DFT results

GGA-PBEsol run on zinc-blende InP (F-43m), at 6 GPa finished: hole effective mass mh* harmonically averaged over directions = 0.159 mₑ [expt.: InP (F-43m) at ambient pressure: hole mass 0.64 m_e]
GGA-PBEsol run on rock-salt ScSe (No. 225), uniaxial strain ε = -0.75% along [110] finished: volume per atom = 20 Å^3/atom [expt.: unstrained ScSe (Fm-3m): volume 20.09 Å³/atom (diffraction)]
GGA-PBEsol run on B2 ScRu (Pm-3m) finished: electron-phonon resistivity at 300 K = 8 μΩ·cm
SCAN run on LuAsO3 (No. 167) (remark: doubtful: it includes the strain energy of another functional's geometry) finished: E_f = -2.2 eV/atom
GGA-PBEsol run on Zr2Si (No. 140) finished: ρ0λ along c = 12.26 10⁻¹⁶ Ω m²
GGA-PBEsol run on purple gold (AuAl2), under 10 GPa pressure finished: volume per atom = 17 Å^3/atom [expt.: AuAl2 (Fm-3m) at ambient pressure: volume 18.00 Å³/atom (diffraction)]
GGA-PBEsol run on LiAlGe (No. 129) (remark: without LO-TO splitting) finished: maximum zone-center phonon frequency (no LO-TO splitting) = 349 cm^-1
r2SCAN meta-GGA run on fcc Ir, sheared by +6.75% between the [001] and [110] axes finished: electron-phonon resistivity at 300 K = 6 μΩ·cm [expt.: unstrained Ir (ccp, Fm-3m): resistivity 4.71 μΩ cm (273 K)]
GGA-PBEsol run on magnesite (MgCO3), under 3 GPa pressure finished: a = 4.621 Å, unit-cell edge length c = 14.68 Å, ρ = 3.095 g/cm3, mean nearest-neighbour distance = 1.448 Å, minimum first-shell distance around C = 1.290 Å, longest C–neighbour distance in the first coordination sphere = 1.290 Å [expt.: MgCO3 (R-3c) at ambient pressure: a = 4.634, c = 15.019 Å; MgCO3 (magnesite, R-3c) at ambient pressure: density 3 g/cm³ (288 to 293 K)]
GGA-PBEsol run on beta-SrCN2, -1.6% (0001) biaxial strain finished: strain along the (0001) plane normal = 1.073 %
GGA-PBEsol run on rock-salt LiF, biaxially strained by +1% in the (111) plane, cell otherwise fixed finished: strain-induced change in total energy = 0.362 meV per atom, average in-plane stress (tensile positive) = 1.815 GPa
PET-MAD-S 1.6 (machine-learned potential) run on Be2C (No. 225) finished: volume per atom = 7 Å^3/atom [expt.: volume 6.77 Å³/atom (diffraction)]
vdW-DF run on antifluorite Na2S (No. 225), -1% (001) biaxial strain finished: strain-induced change in total energy = 0.863 meV per atom, average in-plane stress (tensile positive) = -0.582 GPa
GGA-PBEsol run on Li3Ga2 (No. 166), sheared by +5.4% between the [0001] and [11-20] axes finished: calculated band-gap energy = 0.0 eV
HSE06@PBE run on ordered In0.5Al0.5N (No. 166) finished: calculated band-gap energy = 3.0 eV [expt.: In0.5Al0.5N (alloy, wurtzite, P63mc): optical gap 2.56 eV (film, sputtered on sapphire, degenerate n-type 10^20-10^21 cm-3, Burstein-Moss shifted)]
LAK run on InScN2 (R3m) finished: hole effective mass mh* harmonically averaged over directions = 0.960 mₑ
GGA-PBE run on NbVMo (No. 107) finished: volume per atom = 16 Å^3/atom
r2SCAN meta-GGA run on TiAgAl2 (No. 123) (remark: without LO-TO splitting) finished: maximum zone-center phonon frequency (no LO-TO splitting) = 341 cm^-1
GGA-PBEsol run on zinc-blende GaN finished: Poisson's ratio (Hill) = 0.264, Vickers hardness predicted by an empirical model = 15.88 GPa, vL (polycrystal) = 7.332 km/s, vt (polycrystal) = 4.151 km/s, θD from elastic constants = 610.9 K [expt.: Knoop hardness 1830 kgf/mm² (zincblende); GaN (P63mc): Poisson's ratio 0.255 (isotropic average of measured elastic constants), longitudinal speed of sound 7.8 km/s (from the single-crystal elastic constants), transverse speed of sound 4.44 km/s (from the single-crystal elastic constants); GaN (wurtzite, P63mc): Debye temperature 600 K]
GGA-PBE run on ordered Hf0.5Zr0.5B (No. 123) finished: E_f = -0.4 eV/atom
GGA-PBEsol run on α-Sn (Fd-3m), -1.5% biaxial strain in the (001) plane finished: density of states N(E) averaged over approximately EF ± 0.2 eV = 0.067 states/eV per atom, strain-induced change in total energy = 2.911 meV per atom, average in-plane stress (tensile positive) = -0.926 GPa
GGA-PBEsol run on Ga (No. 64), uniaxial strain ε = +0.5% along [100] (remark: doubtful: the k-mesh, or the interpolation on it, may be too coarse) finished: strain-induced change in total energy = 0.027 meV per atom, axial stress under uniaxial loading (tensile positive) = 0.263 GPa
GGA-PBEsol run on TlI (No. 225) finished: volume per atom = 41 Å^3/atom [expt.: TlI (Pm-3m): volume 36.99 Å³/atom (diffraction)]
HSE06 hybrid DFT run on ordered Sc0.5Al0.5N (No. 115), in the unit cell of GaAlN2 finished: calculated Eg^dir = 4.237 eV